First-principles data

Ag2BeSiS4 (#82)
functional: r2SCAN, harmonic
lowest optical phonon at Γ (negative if imaginary) by r2SCAN: 39 cm⁻¹
highest phonon at Γ without the LO shift by r2SCAN: 522 cm⁻¹
lowest phonon among the waves that double the cell (negative if imaginary) by r2SCAN: 36 cm⁻¹
most imaginary phonon (negative, or 0 if there is none) by r2SCAN: 0 cm⁻¹
top of the phonon spectrum by r2SCAN: 569 cm⁻¹
mean phonon frequency by r2SCAN: 258 cm⁻¹

Y2MoO6 (#19), element: O, face: (1 0 1)
functional: r2SCAN+U
energy of a vacancy of O in a face: 1.63 eV

fcc cobalt metal
functional: r2SCAN+rVV10
shear modulus: 111 GPa
Young's modulus: 284 GPa
experimental value: Young's modulus 199.7 GPa (β (fcc), 298 K); Co (P63/mmc): shear modulus 78.5 GPa (298 K)

ZrPt2In7 (#139), (102) facet
functional: r²SCAN
surface energy: 0.9 J/m2

rocksalt lead monotelluride (#225), (210) facet
functional: r2SCAN+rVV10
surface energy: 0.4 J/m2

Mg2ZnO3 (#164)
functional: the study of doping limits (r2SCAN, against HSE06's band edges)
n-type doping limit below the conduction-band bottom: 1.02 eV
p-type doping limit above the valence-band top: 0.54 eV

In2MoO6 (#150), (10-10) facet
functional: r2SCAN+rVV10
remark: a learned potential puts a cut that couldn't be used 0.15 J/m² lower
semilocal ionisation energy: 8.34 eV
semilocal electron affinity: 5.91 eV

Bi2OSe2 (#129)
functional: HSE06+D3
energy of formation: -0.7 eV/atom

In2AlSb3 (#119), N_i
functional: r2SCAN+rVV10, against HSE06's band edges
defect's acceptor level, above the valence-band top: 0.27 eV
defect's deepest level, from the nearer band edge: 0.27 eV

ordered PbZr0.4Ti0.6O3 (#25), neutral V_O, oxygen-rich environment
functional: r2SCAN+U
defect formation energy: 5.1 eV

calcium difluoride (CaF2) (#225)
functional: PBE0
net moment: 0.0 μB/atom

trizinc diarsenate (Zn3(AsO4)2) (#14)
functional: r2SCAN+rVV10
volume: 13 Å³/atom
experimental value: volume 13.25 Å³/atom (diffraction)

orthorhombic inverse perovskite Ca3GeO (#62)
functional: r²SCAN
density: 3.32 g/cm³
energy above competing phases: -21 meV/atom
cohesive energy: 4.34 eV/atom

LaCoGe (P4/nmm)
functional: r²SCAN
shear modulus: 36 GPa
Young's modulus: 90 GPa

DyPd7Au4 (#123)
functional: r²SCAN
density: 14.23 g/cm³
energy above competing phases: 41 meV/atom
states at Fermi level: 0.62 per eV per atom

Li2Ag6Al (#136), (301) facet
functional: r²SCAN
work function: 4.2 eV